First-principles data

Formula & Space group & Case & measured & Theory & Remark & Result \\
\hline
Ba$_{2}$PN$_{3}$ & No. 2 & (001) surface plane, 6.3 Å thin film & - & HSE06 hybrid DFT & - & calculated smallest direct gap 1.081 eV \\
InCoIrHf & No. 44 & - & - & DFT (PBEsol) & - & volume 15.9 Å³ per atom \\
VBaF$_{6}$ & No. 148 & (11$\bar{2}$0) surface plane, 3.7 Å thin film & - & r2SCAN+SOC & - & ionization potential 6.22 eV \\
MoNbS$_{3}$Se & No. 1 & Sb$_{Se}$, 1/6 substitution & - & rev-vdW-DF2 & doubtful: it includes the strain energy of another functional's geometry & substitution energy 1.58 eV \\
cubic BaFeO3 & Pm-3m & B substituting for O, 1 in 24 & - & HSE06 hybrid DFT & - & net spin moment of the cell 35 μB; largest spin moment on one atom 4.037 μB \\
Ba2Ga2Al2Se5S3 & P1 & - & - & PBEsol+D3 & doubtful: it includes the strain energy of another functional's geometry & energy of mixing from BaGaAlS4 and BaGaAlSe4 in the P4/nbm structure 5.033 meV/atom \\
Ga$_{3}$AlSe$_{6}$ & No. 8 & - & - & HSE06 hybrid DFT & - & energy of mixing from Ga2Se3 and Al2Se3 in the I41md structure 1.034 meV/atom \\
SiSb$_{2}$Te$_{4}$ & No. 166 & - & - & HSE06 hybrid DFT & - & mean electron mass 0.09 electron masses \\
InHf$_{4}$C$_{2}$Sb & No. 187 & - & - & r2SCAN meta-GGA & - & density of states within about 0.2 eV of the Fermi level 0.329 states/eV per atom \\
CoGdC & No. 131 & - & - & r2SCAN+SOC & - & density of states within about 0.4 eV of the Fermi level 0.492 states/eV per atom; largest spin moment on one atom 6.721 μB; largest orbital moment on one atom, in size 0.027 μB \\
SrCu2As2 & P4/nmm & - & SrCu2As2 (I4/mmm): band gap = 0 eV (metallic, no gap) & DFT (PBEsol) & - & calculated band gap 0.00 eV \\
Cs2Cd2SnTe4 & C2/m & (010) surface, 4.6 Å film & - & HSE06 hybrid DFT & - & electron affinity 2.51 eV \\
CsCuZrSe3 & Cmcm & - & - & vdW-DF2 & - & calculated widest gap near the Fermi level 0.328 eV; calculated gap between filled and empty levels 0.328 eV \\
Pt$_{2}$HfS$_{2}$Se$_{4}$ & No. 156 & - & - & rVV10 & doubtful: the average over energy may be far from the value at the Fermi level itself, and can even change the other way & density of states within about 0.4 eV of the Fermi level 0.141 states/eV per atom \\
IrB$_{2}$ & No. 59 & - & - & TM & - & density of states within about 0.2 eV of the Fermi level 0.280 states/eV per atom \\
ZrHfCSi & - & (110)-cut slab, slab thickness of about 12 Å, indexed in the ordered cell, Si atoms nearest the surface replaced with Al & - & r2SCAN meta-GGA & - & calculated band gap 0.00 eV \\
alpha-PbO2-type GeO$_{2}$ & No. 60 & Pd$_{Ge}$, 1/8 substitution & - & r2SCAN meta-GGA & - & substitution energy 4.24 eV \\
Li$_{16}$Au$_{3}$Cu & No. 87 & - & - & HSEsol+SOC & - & calculated band gap 0.00 eV \\
InZn$_{2}$Sb$_{2}$ & No. 164 & (11$\bar{2}$0) surface plane, 6.5 Å thin film & - & HSE06 hybrid DFT & doubtful: it includes the strain energy of another functional's geometry & surface energy 0.44 J/m² \\
MgSnSi2O6 & R3 & sheet, 3 layers & - & SevenNet-l3i5+D3(BJ) (machine-learned potential) & - & cleavage energy 0.32 J/m² \\
IrMnMoSi & No. 216 & - & - & PBEsol+DMFT & - & largest lasting moment of a d shell in the paramagnet 2.702 μB; largest instantaneous moment of a d shell 3.037 μB \\
Cr3Si-type AlMo$_{3}$ & - & In$_{Al}$, 25% In substitution & - & OFR2 & - & density of states within about 0.4 eV of the Fermi level 0.474 states/eV per atom \\
Pb$_{5}$STe$_{4}$ & No. 12 & (010) surface plane, 4.5 Å thin film & - & BEEF-vdW & - & electron affinity 3.71 eV \\
AlAu$_{4}$Y$_{5}$ & No. 123 & (110) surface plane, 7.5 Å thin film & - & r2SCAN meta-GGA & - & mean distance to the nearest neighbour 3.012 Å; distance between the film's outermost nuclei 5.246 Å; shortest distance between two atoms 2.895 Å \\